wurtzite beryllium oxide, +3.6% biaxial strain in the (0001) plane, other dimensions held
functional: GGA-PBE
calculated smallest direct gap: 6.633 eV
measured: unstrained BeO (wurtzite, P63mc): band gap = 10.6 eV

trigonal Al5Ga3N8 (P3m1), P3m1 order with 38% unlike pairs
functional: HSE06@PBE
calculated smallest direct gap: 4.445 eV